First-principles data

| Crystal | Symmetry | System | Theory | Remark | Volume [Å³/atom] | measured |
|---|---|---|---|---|---|---|
| Rh8Cu | I4/mmm | - | SevenNet-l3i5 (machine-learned potential) | - | 14.0 | - |
| dilead molybdate | I4mm | - | AM05 | - | 18.7 | Pb2MoO5 (C2/m): volume 16.98 Å³/atom (diffraction) |
| ordered HgTe$_{0.5}$S$_{0.25}$Se$_{0.25}$ | Cm | - | PBEsol | - | 30.8 | - |
| chalcopyrite AGS | - | (100) plane strained biaxially by +3.6% | PBEsol | - | 21.4 | unstrained AgGaS2 (I-42d): volume 21.30 Å³/atom (diffraction) |
| AgSbSe | Pnma | uniaxial [001] strain of -1.6% | r2SCAN | - | 29.4 | - |
| beta-aluminium titanate | Cmcm | (001) plane strained biaxially by +2.4% | rigid-ion Morse (force field) | - | 10.5 | - |
| Pd$_{5}$Mn | Cmmm | - | PBEsol | - | 14.4 | - |
| NiPd$_{3}$Au$_{3}$Al | C2 | - | r2SCAN | - | 15.2 | - |
| MgPb3S4 | C2/m | +1% biaxial strain in the (001) plane | PBEsol | - | 24.0 | - |
| GeAsSe | Pnna | +1.5% biaxial strain in the (001) plane | rev-vdW-DF2 | - | 26.1 | unstrained GeAsSe (Pnna): volume 24.94 Å³/atom (diffraction) |
| Gd2BiO2 | I4/mmm | +1% biaxial strain in the (001) plane | HSE06 | - | 21.2 | - |
| RhNi3Cu4 | I4/mmm | at 15 GPa | PBEsol | - | 10.6 | - |
| RuCoNi2Si8 | R-3m | -1% uniaxial strain along [1-100] | MACE-MPA-0 (machine-learned potential) | - | 13.7 | - |
| In$_{2}$ZnN | Cmcm | uniaxial [100] strain of +3% | MACE-MPA-0 (machine-learned potential) | - | 17.7 | - |
| cinnabar-type mercuric selenide | - | under 1 GPa | rev-vdW-DF2 | - | 25.6 | HgSe (F-43m) at ambient pressure: volume 28.07 Å³/atom (diffraction) |
| Cd$_{2}$SiTe$_{4}$ | I-42m | - | MACE-MPA-0 (machine-learned potential) | - | 36.0 | - |
| Ir$_{3}$Co$_{4}$Rh | P4mm | under 1.5 GPa | SevenNet-0 (machine-learned potential) | - | 12.5 | - |
| UPtIn | P-62m | (10-10) plane strained biaxially by +4.5% | LDA | - | 21.1 | - |
| Bi$_{2}$GaS$_{4}$Cl | C2/m | under 1.5 GPa | PET-MAD-S 1.6 (machine-learned potential) | - | 22.3 | - |
| Mn$_{3}$Ga | Pm-3m | - | revTPSS | - | 11.7 | - |
| ordered AgZnAl$_{0.5}$Ga$_{0.5}$Se$_{3}$ | P1 | uniaxial [010] strain of -4.5% | MACE-MPA-0 (machine-learned potential) | - | 24.6 | - |
| TaNb$_{5}$P$_{6}$ | Amm2 | (100) plane strained biaxially by -1% | LDA | - | 15.2 | - |
| InGeBi | Pnma | - | PBEsol | - | 25.2 | - |
| Te$_{2}$Se | R3m | under 0.5 GPa | LDA | - | 28.1 | - |
| ordered Ga$_{0.5}$In$_{1.5}$NSb | Pm | uniaxial [001] strain of +1.2% | r2SCAN | - | 21.4 | - |
| ordered RbZn$_{0.5}$Cd$_{0.5}$As | P-4m2 | - | PBEsol | - | 27.2 | - |
| ZnAg2SnS4 | I222 | - | PET-OMAD-S (machine-learned potential) | doubtful: it relaxed to a cell whose proportions differ from the given one's by over 8% | 21.3 | - |
| Mn3AlB4 | Pmmm | -2% biaxial strain in the (001) plane | SevenNet-l3i5 (machine-learned potential) | doubtful: it relaxed to a cell whose proportions differ from the given one's by over 8% | 8.4 | - |
| L11 PtCu | - | - | LDA | - | 13.1 | - |
| caesium lead iodide | P4/mbm | - | PET-MAD-S 1.6 (machine-learned potential) | - | 49.2 | CsPbI3 (Pnma): volume 47.46 Å³/atom (295 K, diffraction) |
| ScSe$_{5}$ | Cmcm | - | r²SCAN+D3(BJ) | - | 25.7 | - |
| La2Pd4GaAl3 | P-4m2 | -1.2% uniaxial strain along [001] | LDA+SOC | - | 18.6 | - |